Simulation summary

Ca4 Ir1 Pd1 (space group C2/c, #15); DFT (r2SCAN); atomic volume: 27 Å³ per atom
Ag1 Ca1 Sr1 Zn1 (space group Amm2, #38); DFT (r2SCAN); atomic volume: 29 Å³ per atom
K2AuU2Se6 (space group C2/m); r²SCAN+rVV10; atomic volume: 31 Å³ per atom
Au3 Mg6 Pd1 (space group P2$_1$/m, #11); DFT (r2SCAN); atomic volume: 18 Å³ per atom
Cr2 O6 V1 (space group Pbcn, #60); r²SCAN+U; atomic volume: 10 Å³ per atom
H2 I5 Mn1 (space group P1, #1); r²SCAN+U+rVV10; atomic volume: 31 Å³ per atom
Pd2 Se3 Zr1 (space group P2$_1$/m, #11); r²SCAN+rVV10; atomic volume: 22 Å³ per atom
Mg1 P1 Rh1 (space group Pnma, #62); DFT (r2SCAN); atomic volume: 15 Å³ per atom
Bi2 Mo1 O10 Te2 (space group C2/c, #15); r²SCAN+rVV10; atomic volume: 14 Å³ per atom
Ir1 Mn1 Pd6 (space group Fm$\bar{3}$m, #225); DFT (r2SCAN); atomic volume: 15 Å³ per atom
Pt4 Zn2 Zr3 (space group C2/m, #12); DFT (r2SCAN); atomic volume: 18 Å³ per atom
Y2NiPt4Al3 (space group P-4m2); DFT (r2SCAN); atomic volume: 18 Å³ per atom
C$_6$H$_9$GdO$_9$ (space group P2$_1$, #4); r²SCAN+rVV10; atomic volume: 9 Å³ per atom [lab value: volume 9.77 Å³/atom (150 K, diffraction)]
Ge1 Pd9 Ti2 (space group P4/mmm, #123); DFT (r2SCAN); atomic volume: 15 Å³ per atom
Al1 Ga1 Pd2 Sr1 (space group P4/nmm, #129); DFT (r2SCAN); atomic volume: 20 Å³ per atom
Ba1 O8 P2 Sc1 (space group P$\bar{3}$m1, #164); DFT (r2SCAN); atomic volume: 15 Å³ per atom
Cl3 H9 N3 Sc1 (space group P$\bar{1}$, #2); r²SCAN+rVV10; atomic volume: 12 Å³ per atom
In3 Mg2 Sn1 (space group Fmmm, #69); DFT (r2SCAN); atomic volume: 24 Å³ per atom
C1 Ge2 La6 (space group P2$_1$/c, #14); DFT (r2SCAN); atomic volume: 31 Å³ per atom
La3Pd2CuIn3 (space group P-62m); DFT (r2SCAN); atomic volume: 24 Å³ per atom
ordered Ba$_{0.5}$Ca$_{0.5}$Si (space group Amm2, #38); DFT (r2SCAN); atomic volume: 28 Å³ per atom
ordered Ge$_{0.4375}$Si$_{0.5625}$ (space group P1, #1); DFT (r2SCAN); atomic volume: 21 Å³ per atom
Nb5 W2 (space group I4/mmm, #139); DFT (r2SCAN); atomic volume: 17 Å³ per atom
CaMgAu2Al (space group I-4m2); DFT (r2SCAN); atomic volume: 21 Å³ per atom
Pt1 Zn5 (space group P$\bar{6}$2m, #189); DFT (r2SCAN); atomic volume: 14 Å³ per atom
WPd4 (space group I4/m); DFT (r2SCAN); atomic volume: 15 Å³ per atom
Si2 Ta1 Ti2 (space group P4/mbm, #127); DFT (r2SCAN); atomic volume: 15 Å³ per atom
As2 Ba1 O8 V1 (space group P2$_1$/c, #14); r²SCAN+U; atomic volume: 14 Å³ per atom [lab value: volume 13.99 Å³/atom (diffraction)]
Mn3 P2 Zr1 (space group C2/m, #12); DFT (r2SCAN); atomic volume: 14 Å³ per atom
Np1 O10 Ta3 (space group Fddd, #70); DFT (r2SCAN); atomic volume: 14 Å³ per atom
B2 Ir5 Ti2 Zn1 (space group P4/mbm, #127); DFT (r2SCAN); atomic volume: 13 Å³ per atom
Er11 In6 Si4 (space group I4/mmm, #139); DFT (r2SCAN); atomic volume: 24 Å³ per atom